Task: estimate the HSE result for LaScO3 (space group R-3c).
Answer: calculated VBM–CBM gap 5.8 eV
In experiments on LaScO3 (Pnma), the band gap is 6.0 eV (onset of optical conductivity).